{"compound": "orthorhombic NaO3", "space_group": "Imm2, No. 44", "experiment": "volume = 13.33 Å³/atom (diffraction)", "method": "r²SCAN+U", "volume [Å³ per atom]": 13}
{"compound": "orthorhombic AlHf4C2", "space_group": "Cmcm, No. 63", "method": "r2SCAN", "phonon-limited resistivity at 300 K along the best direction in r2SCAN [μΩ cm]": 20.33}
{"compound": "Cu2HgGeSeS3", "space_group": "Cm", "method": "r2SCAN", "shear modulus [GPa]": 28, "Young's modulus [GPa]": 74}
{"compound": "cubic Ta2BaKO6", "space_group": "Fm-3m, No. 225", "method": "r²SCAN, from the Fermi surface", "mean plasma frequency [eV]": 3.97}
{"compound": "rhombohedral Ni8MnMg3", "space_group": "R3m, No. 160", "method": "PBEsol", "mean spin polarisation of a current that phonons alone scatter [%]": 56, "largest spin polarisation along any direction of a current that phonons alone scatter [%]": 57, "size of the mean spin polarisation of a current that phonons alone scatter [%]": 56, "phonon-limited resistivity at 300 K along the best direction [μΩ cm]": 18.96}
{"compound": "rhombohedral GaS", "space_group": "R3m, No. 160", "experiment": "GaS (P63/mmc): thermal conductivity = 10 W/(m K) (single crystal, in the basal plane, 295 K, steady-state heat flow)", "method": "Boltzmann equation in r²SCAN+D4", "share of the lattice thermal conductivity that is tunnelling between modes at 300 K by the Boltzmann equation in r2SCAN [%]": 0.12, "mean lattice thermal conductivity in r2SCAN with dispersion forces at 300 K [W/(m K)]": 27.9, "mean width of the phonons, as a share of their frequency, at 300 K by the Boltzmann equation in r2SCAN [%]": 0.47, "lattice thermal conductivity in its worst direction at 300 K by the Boltzmann equation in r2SCAN [W/(m K)]": 2.43, "ratio of the best direction's lattice thermal conductivity to the worst's at 300 K by the Boltzmann equation in r2SCAN": 16.71}
{"compound": "tetragonal CuWTi", "space_group": "P4/nmm, No. 129", "system": "(103) face", "method": "PBEsol", "work function [eV]": 4.5}
{"compound": "tetragonal ZnCuAgSiTe4", "space_group": "I-4, No. 82", "method": "r²SCAN+rVV10", "lattice thermal conductivity along a at 300 K by the Boltzmann equation in r2SCAN [W/(m K)]": 2.98, "lattice thermal conductivity along b at 300 K by the Boltzmann equation in r2SCAN [W/(m K)]": 2.98, "lattice thermal conductivity along c at 300 K by the Boltzmann equation in r2SCAN [W/(m K)]": 2.34, "free path beyond which half of the heat is carried at 300 K by the Boltzmann equation in r2SCAN [nm]": 69.2, "mean lattice thermal conductivity with one isotope of each element at 300 K by the Boltzmann equation in r2SCAN [W/(m K)]": 2.81, "share of the heat-carrying phonons' scattering that is by four-phonon collisions at 300 K by the Boltzmann equation in r2SCAN [%]": 17.2}